DFT results

Crystal, Symmetry, Case, measured, Functional, Result
Li2Y2CdTe5, P3m1, -, -, r2SCAN+rVV10, formation energy -1.31 eV atom⁻¹
FePdF4, Cmmm, -, -, r2SCAN+U, formation energy -1.97 eV atom⁻¹
CaB2C6, F222, -, -, r²SCAN, total magnetic moment per atom 0.00 μB/atom
KSi3O5N, P21, -, -, HSE, computed VBM–CBM gap 6.56 eV
tavorite iron fluorosulfate, C2/c, transition: Néel, -, "r2SCAN+U fit to orders, mean field", mean-field Néel temperature T_N from energy mapping 229 K
antifluorite Rb2Te, Fm-3m, -, -, GGA-PBE, computed direct band gap 2.08 eV
SrGdH4, P4/mmm, -, -, r²SCAN, density ρ 4.86 g cm⁻³; formation energy with respect to competing phases 49 meV/atom; cohesion energy 3.18 eV atom⁻¹; DOS(E_F) 0.18 per eV per atom
Cu2Mn5O12, P-1, -, -, r2SCAN+U, density ρ 4.63 g cm⁻³; formation energy with respect to competing phases 52 meV/atom
AgCuO2, C2/m, -, -, GGA-PBE, density ρ 6.27 g cm⁻³; formation energy with respect to competing phases 17 meV/atom; cohesion energy 3.42 eV atom⁻¹; DOS(E_F) 0.26 per eV per atom
RbFeVS4, I-4, -, -, r²SCAN, computed direct band gap 0.26 eV
CaMnO3, Pnma, -, -, r2SCAN+rVV10, total magnetic moment per atom 0.00 μB/atom
Co9H, Immm, -, -, r²SCAN, formation energy 0.04 eV atom⁻¹
KAg2BS3, C2/c, -, -, r2SCAN+rVV10, V/N 20.7 A^3/atom
ErAu2, I4/mmm, -, -, GGA-PBE, density ρ 14.97 g cm⁻³; formation energy with respect to competing phases -85 meV/atom; DOS(E_F) 0.35 per eV per atom
Tl2MgO4, P4122, -, -, HSE, computed VBM–CBM gap 1.17 eV
K2RuCuAs2, P-4m2, -, -, r²SCAN, total magnetic moment per atom 0.00 μB/atom
CsAs3O4Cl2, P1, -, -, r2SCANh, formation energy -1.40 eV atom⁻¹
CsSb, P3121, -, CsSb (P212121): volume = 46.16 Å³/atom (diffraction), HSEsol, V/N 48.4 A^3/atom
YRhTe, Pnma, no spin, -, GGA-PBE, density ρ 8.19 g cm⁻³; cohesion energy 5.11 eV atom⁻¹; DOS(E_F) 0.15 per eV per atom
Pt2GaI7, I41, compare: mixture, -, RPBE, volume V from the Hammer–Hansen–Nørskov functional (RPBE) 47.74 A^3/atom; RPBE enthalpy of formation ΔH_f at 0 K -0.258 eV atom⁻¹
ScRh2Sn, Fm-3m, -, -, GGA-PBE, density ρ 9.14 g cm⁻³; formation energy with respect to competing phases -129 meV/atom; cohesion energy 5.54 eV atom⁻¹; DOS(E_F) 1.19 per eV per atom
BiCuSeCl2, Cmc21, -, -, r2SCAN+rVV10, total magnetic moment per atom 0.00 μB/atom
SbBr3, P212121, -, -, r2SCAN+rVV10, computed VBM–CBM gap 3.15 eV
BaGdAu2Ge2, P-3m1, -, -, r²SCAN, total magnetic moment per atom 0.00 μB/atom